Compound  Symmetry  System  Theory  Remark  Result  experiment
Mg4NiTl  I422  -  PET-OMat-S (machine-learned potential)  -  lowest optical phonon at the zone centre (negative if imaginary) 54.78 cm⁻¹  -
I2K  No. 12  -  DFT-PBEsol  -  density 3.503 g/cm³; mean distance to the nearest neighbour 3.186 Å; lattice constant a 6.972 Å; lattice constant b 6.785 Å; lattice constant c 11.76 Å; β of the conventional cell 93.55 °  -
Au2La2OS5  No. 1  -  SevenNet-l3i5+D3(BJ) (machine-learned potential)  -  transverse speed of sound in a polycrystal 1.552 km/s; elastic Debye temperature 186.0 K  -
Sr2Ag2Al  Immm  -  HSE12s  -  density of states within about 0.2 eV of the Fermi level 0.453 states/eV per atom  -
LiZnP  P63mc  -  PET-OMAD-S (machine-learned potential)  -  bulk modulus 69 GPa  -
La2PRu  No. 38  -  DFT (r2SCAN)  -  electron-phonon coupling constant λ 0.977; electrons' mean free path at 300 K 1.901 nm  -
BCuS2  No. 122  +2.25% equibiaxial strain in (100)  DFT (r2SCAN)  -  lowest optical phonon at the zone centre (negative if imaginary) 101.0 cm⁻¹; mean electronic relative permittivity 7.795; long-wavelength refractive index (mean over directions) 2.792  -
Ga2Se2Te  I41md  -1.5% biaxial strain in the (110) plane  r2SCANh  -  calculated smallest direct gap 2.675 eV; energy relative to the unstrained cell 1.993 meV/atom; mean in-plane stress, positive in tension -0.751 GPa  -
ordered Cs0.5Rb0.5SrP  No. 99  -  vdW-DF3-opt1  -  volume 36 Å³/atom  -
MgRh2Ta  No. 139  -  DFT (r2SCAN)  -  volume 15 Å³/atom  -
BaMnSbSn  No. 63  -  MACE-MPA-0 (machine-learned potential)  -  bulk modulus 39 GPa  -
Cu2CrS4  P-42m  +2% biaxial strain in the (001) plane  SCAN0  -  calculated smallest direct gap 2.249 eV  -
GaN  -  +3% equibiaxial strain in (11-20)  DFT (r2SCAN)  -  lowest optical phonon at the zone centre (negative if imaginary) 140.9 cm⁻¹; mean electronic relative permittivity 5.686; mean lattice thermal conductivity at 300 K 152.2 W/(m K); lattice thermal conductivity across the c axis at 300 K 158.1 W/(m K); lattice thermal conductivity along the c axis at 300 K 140.5 W/(m K); mean lattice thermal conductivity at 300 K with a single isotope of each element 195.7 W/(m K)  GaN (P63mc): thermal conductivity = 2 W/(cm K) (single crystal, 1e+18 carriers per cm³, in the basal plane, 298 K, n-type, laser flash); unstrained GaN (P63mc): electronic permittivity = 5.35, thermal conductivity = 210 W/(m K) (300 K), thermal conductivity = 200 W/(m K) (along c)
ordered In0.2Al0.8P  No. 82  -  DFT-PBEsol  -  volume 21 Å³/atom  -
La2O6ScY  No. 187  -  r2SCAN+D3(BJ)-ATM  -  volume 20 Å³/atom  -
CNTaZr  No. 186  at the lattice parameters of TaNbCN  WC  -  density of states within about 0.2 eV of the Fermi level 0.245 states/eV per atom  -
AsCuZn  No. 186  +2.4% equibiaxial strain in (11-20)  DFT-PBEsol  without LO-TO splitting  highest zone-center phonon frequency 225 cm-1  -
AgAuPt2  No. 10  -1% equibiaxial strain in (001)  hybrid DFT (HSE06)  -  density of states within about 0.2 eV of the Fermi level 0.333 states/eV per atom; mean Fermi velocity 8.999 10⁵ m/s; energy relative to the unstrained cell 3.673 meV/atom; mean in-plane stress, positive in tension -3.944 GPa  -
BaCuIn3  No. 119  -  hybrid DFT (HSE06)  -  formation energy -0.3 eV/atom  -
ClSbSe  No. 12  +3% equibiaxial strain in (100)  DFT (LDA)  without LO-TO splitting  highest zone-center phonon frequency 220 cm-1  -
MgPb2Sn2Te5  No. 160  -  hybrid DFT (HSE06)  -  volume 32 Å³/atom  -
ordered Cd0.6Mg0.4Te  No. 160  -  hybrid DFT (HSE06)  -  calculated band gap 1.9 eV  Cd0.6Mg0.4Te (alloy, F-43m): band gap = 2.35 eV (film, 5 K)
AgRhS2  No. 156  -  SOGGA  without LO-TO splitting  highest zone-center phonon frequency 408 cm-1  -
Mg2OS  No. 65  under +5.4% shear between [010] and [100]  DFT (LDA)  -  lowest optical phonon at the zone centre (negative if imaginary) 53.26 cm⁻¹; mean electronic relative permittivity 3.750; long-wavelength refractive index (mean over directions) 1.937  -